Q: What does HSE06@PBE give for HgZnCd$_{4}$Be$_{2}$Se$_{8}$ in No. 8?
A: The calculated band gap is 1.47 eV.

Q: What does BLYP give for the (10-10) AgCo surface in No. 166 (3.9 Å thick film)?
A: The calculated band gap is 0.00 eV.

Q: What does hybrid DFT (HSE06) give for a two-dimensional structure of ZrCeO$_{2}$S$_{2}$ in No. 160 (1L)?
A: The calculated band gap is 2.07 eV.

Q: What does HSE06@PBE give for a (110)-oriented surface of zircon (ZrSiO$_{4}$) (4.6 Å thick film)?
A: The calculated band gap is 6.03 eV.
In experiments on bulk ZrSiO4 (body-centred tetragonal, I41/amd), the band gap is 6.5 eV (approximate).

Task: estimate the HSE06@PBE result for Al$_{2}$GaYO$_{6}$ in No. 146.
Answer: calculated band gap 6.11 eV

Task: estimate the HSE06@PBE result for ordered AlP$_{0.6}$As$_{0.4}$ in No. 44.
Answer: calculated band gap 2.13 eV

Q: What does hybrid DFT (HSE06) give for a thin (010)-oriented layer of SrCl$_{2}$ (strontium chloride) (ca. 13 Å thick, outermost chlorine exchanged for bromine)?
A: The calculated band gap is 5.76 eV.

Task: estimate the DFT (r2SCAN) result for the (001) FeSi-type ruthenium monosilicide surface (16.6 Å thick film).
Answer: calculated band gap 0.00 eV
In the lab, bulk RuSi (P213) shows a band gap of 0.31 eV (activated resistivity).

Task: estimate the hybrid DFT (HSE06) result for a thin (10-11)-oriented layer of Ti$_{2}$O (dititanium oxide) (~11 Å thick).
Answer: calculated band gap 0.00 eV

Task: estimate the HSE06@PBE result for a two-dimensional structure of MoSeTe in No. 160 (3 layers thick).
Answer: calculated band gap 0.75 eV

Q: What does DFT (PBEsol) give for the (110) SnPdTh surface in No. 216 (11.9 Å thick film)?
A: The calculated band gap is 0.00 eV.

Task: estimate the DFT (PBEsol) result for the (0001) ilmenite-type lithium niobate surface (18.9 Å thick film).
Answer: calculated band gap 3.98 eV
Experimentally, bulk LiNbO3 (R3c) has a band gap of 4.0 eV (approximate value).